Calculated properties

Task: estimate the DFT-r2SCAN result for the Y-Li-Sn compound Y₂LiSn (P4/mmm, no. 123).
Answer: V/N 25.7 Å^3/atom

Task: estimate the DFT-PBEsol result for YNiHgGe₂ (yttrium nickel mercury germanide) (I4̄m2, no. 119) (biaxially strained by +0.75% in the (001) plane).
Answer: V/N 18.3 Å^3/atom

Task: estimate the DFT-PBEsol result for Mg₃Ga₃Si₂TaO₁₄ (P321, no. 150).
Answer: V/N 11.0 Å^3/atom

Task: estimate the PET-OMat-S+D3(BJ) (machine-learned potential) result for ZrSn₂S₅Se (P3m1, no. 156) (biaxially strained by +0.8% in the (0001) plane).
Answer: V/N 23.1 Å^3/atom

Q: What does DFT-PBEsol give for ordered In₀.₇₅Ga₀.₂₅P₀.₅Sb₀.₅ (C2, no. 5) (biaxially strained by +3% in the (100) plane)?
A: The V/N is 28.8 Å^3/atom.

Q: What does rev-vdW-DF2 give for Mo6ZnSi (Pm-3)?
A: The V/N is 14.8 Å^3/atom.

Q: What does MACE-MPA-0 (machine-learned potential) give for aluminum diboride (AlB₂) (P6/mmm, no. 191) (-0.5% strain applied along the [0001] axis)?
A: The V/N is 8.4 Å^3/atom.

Task: estimate the DFT-HSE06 result for Ti4Ag (I4/mmm).
Answer: V/N 17.3 Å^3/atom

Q: What does DFT-HSE06 give for the Mg-Ce-Sn compound MgCeSn (I4/mmm, no. 139) (remark: doubtful)?
A: The V/N is 28.1 Å^3/atom.

Q: What does DFT-PBEsol give for ordered RuGe₀.₄Si₀.₆ (P4/mmm, no. 123)?
A: The V/N is 12.8 Å^3/atom.

Q: What does DFT-HSE06 give for the Mo-Co compound MoCo₂ (Fd3̄m, no. 227)?
A: The V/N is 12.5 Å^3/atom.

Task: estimate the r²SCAN+D3(BJ)-ATM result for NaIrS₂ (sodium iridium sulfide) (P3̄m1, no. 164).
Answer: V/N 17.7 Å^3/atom

Task: estimate the DFT-PBEsol result for ScInPbI₆ (scandium indium lead iodide) (P312, no. 149).
Answer: V/N 41.7 Å^3/atom

Q: What does DFT-r2SCAN give for marcasite-type FeSe2 (Pnnm)?
A: The V/N is 16.4 Å^3/atom.
As measured, it has a volume of 16.61 Å³/atom (diffraction).

Q: What does rVV10 give for germanium diselenide (GeSe₂) (P6₃mc, no. 186) (biaxially strained by -3% in the (0001) plane)?
A: The V/N is 23.1 Å^3/atom.

Q: What does DFT (LDA) give for CsCu2BiCl6 (R-3) (-2% uniaxial strain along [0001])?
A: The V/N is 30.5 Å^3/atom.